| formula | symmetry | system | expt. | method | remark | theoretical smallest direct gap [eV] |
|---|---|---|---|---|---|---|
| yttrium orthoniobate (YNbO4) | P-4m2, tetragonal | - | YNbO4 (monoclinic fergusonite, C2/c): band gap = 4.55 eV (powder, UV-vis diffuse reflectance) | GW (G0W0@PBEsol) | - | 3.358 |
| Ti2GeO6 | C2, monoclinic | - | - | PBEsol | - | 3.862 |
| cubic spinel cadmium indium oxide | - | - | - | vdW-DF-cx | - | 0.969 |
| La2HfN2S2 | P-6m2, hexagonal | - | - | PBEsol | doubtful: the gap is so narrow that the bands may be crossed or inverted | 0.081 |
| Mg2ZrGeO6 | Pmm2, orthorhombic | - | - | HSEsol | - | 4.320 |
| ordered ZnS0.625Se0.375 | P3m1, trigonal | under uniaxial strain of +2% in the [1-100] direction | - | HSE06@PBE | - | 2.414 |
| tetragonal GeS2 | I-42d | -0.5% biaxial strain in the (110) plane | - | PBE0@PBE | - | 4.394 |
| MgZnTe2 | P-4m2 | - | - | GW (G0W0@PBE) | - | 2.341 |